Simulation summary

r²SCAN, against HSE06's band edges gives interstitial Zn in SrCa3O4 (Pm-3m) a defect's donor level, below the conduction-band bottom of 1.19 eV, a defect's acceptor level, above the valence-band top of 4.16 eV and a defect's deepest level, from the nearer band edge of 1.19 eV. r²SCAN gives a neutral Sn vacancy in Ba3Rh4Sn4 (I-43m) a change of the net moment by a vacancy of 0.00 μB. r²SCAN gives the (151) facet of Rh2 Sn7 Sr3 (Cmmm) (remark: on (151), O next to Sn and Sr, H to Rh and Sr) an energy of H2O's fragments side by side in r2SCAN of -0.80 eV. r²SCAN+D4 gives beta-ZrNCl a shear modulus of 23 GPa and a Young's modulus of 60 GPa. r²SCAN gives Mg3 N4 U1 (P2/c) a volume of 11.6 Å³ per atom. r²SCAN+rVV10 gives Ag4 S5 Te1 (I4/m) a shear modulus of 25 GPa and a Young's modulus of 67 GPa. r²SCAN predicts that Al1 Si3 Ti2 (Amm2) has a volume of 14.5 Å³ per atom. r²SCAN gives a dilute La solute in YHfN2 (R-3m) a heat of solution of La of -0.74 eV, a heat of solution of La at saturation of 0.56 eV and a change of volume by one atom of La of 6.6 Å³. DFT-LDA gives the (112) facet of Fe1 In3 (P42/mnm) (non-spin-polarized) (remark: may be polar) a surface energy of 1.27 J/m². r²SCAN gives the (001) facet of Nb1 Ni3 (Pmmn) (non-spin-polarized) a surface energy of 2.35 J/m². r²SCAN+U predicts that Cd7 Cu16 Fe1 O32 (I-4) (remark: the magnetic order is undecided) has a largest atomic moment of 4.08 μB, a magnetisation of 0.08 T, a size of the spin polarisation at Fermi level of 39 % and a lead of parallel spins over the best other order of 2 meV per magnetic atom. r²SCAN+rVV10 predicts that Pr2 Rb1 Te3 (P-3m1) has an elongation of the equilibrium shape of 1, a flatness of the equilibrium shape of 1.12, a share of the equilibrium shape on its main form of face of 74 %, a mean surface energy of the equilibrium shape of 0.45 J/m², a formation energy of a 5 nm particle of -1.535 eV per atom and a sphericity of the equilibrium shape of 0.85. r²SCAN predicts that the (110) facet of Co1 Mg1 (Fd-3m) has a surface energy of 1.42 J/m². r²SCAN+rVV10 predicts that SmCo4Sn6 (I-42m) has a density of 8.86 g/cm³, an energy above competing phases of 30 meV/atom and a states at Fermi level of 0.42 per eV per atom. r²SCAN+rVV10 predicts that KSbO2 (C2/c) has a density of 4.42 g/cm³ and a cohesive energy of 4.05 eV/atom. r²SCAN gives In1 Mg2 Rh3 (Cmmm) a magnetic moment of 0.00 μB per atom. r²SCAN gives Gd2Mo2O7 (Fd-3m) (remark: the magnetic order is undecided) a largest atomic moment of 6.85 μB, a magnetisation of 1.51 T, a size of the spin polarisation at Fermi level of 100 % and a lead of parallel spins over the best other order of 0.0 meV per magnetic atom. In experiments on Gd2Mo2O7 (Fd-3m), the ordered moment is 5.7 μB (for Gd, 1.7 K, neutron powder diffraction) and the saturation moment per atom is 1.436 μB (cubic pyrochlore, powder, 2.5 K, magnetisation). MS2 predicts that Pd2 Sr1 Zn3 (P6/mmm) has a magnetic moment of 0.00 μB per atom. r²SCAN gives BaTi4O6 (P4/mmm) (remark: the magnetic order is undecided) a magnetic moment of 0.03 μB per atom. r²SCAN+U+rVV10 predicts that Fe11 O12 (P-1) has a magnetic moment of 0.00 μB per atom. r²SCAN predicts that Ho5 Tl3 (I4/mcm) has a shear modulus of 37 GPa and a Young's modulus of 92 GPa. HSE predicts that La8 O24 Sb1 Sc7 (P1) (non-spin-polarized) has a density of 5.91 g/cm³. r²SCAN+rVV10 predicts that the (001) surface of Ag4SnSe5 (P-1) has a work function of 5.33 eV. HSE predicts that Bi3 In1 O6 (R-3) has a calculated band gap of 3.38 eV. r²SCAN predicts that the (10-10) facet of Al1 Nb3 (P63/mmc) has a surface energy of 1.75 J/m². r²SCAN+rVV10 predicts that Ta3S2 (Aem2) has a formation energy of -0.89 eV per atom. a search for surface states (r²SCAN) gives Mg2 N3 Ta1 (Cmc21) a calculated reach of empty surface states into the gap of 0.08 eV, a calculated reach of filled surface states into the gap of 0.06 eV and a calculated part of the gap that surface states fill of 0.14 eV. r²SCAN+U gives olivine-type LiCoPO4 a magnetic moment of 0.00 μB per atom. As measured, LiCoPO4 (Pnma) has a saturation moment per atom of 0.5143 μB (olivine, orthorhombic, along b, pulsed-field magnetization). r²SCAN+rVV10 predicts that K2BaBr6 (P-1) has a density of 3.80 g/cm³, an energy above competing phases of 41 meV/atom and a cohesive energy of 3.15 eV/atom. r²SCAN+rVV10 predicts that GaSiO3 (P-31m) has an elongation of the equilibrium shape of 1.11, a flatness of the equilibrium shape of 1, a mean surface energy of the equilibrium shape of 1.43 J/m², a formation energy of a 5 nm particle of -2.381 eV per atom and a sphericity of the equilibrium shape of 0.957. r²SCAN+rVV10 gives a neutral Se vacancy in BaHf4Se8 (R-3m) a change of the net moment by a vacancy of 0.00 μB. DD-RSH-CAM with spin-orbit coupling predicts that Zn5Te4Se (I-4) has a calculated excess of the least direct gap over the band gap by DD-RSH-CAM of 0.00 eV.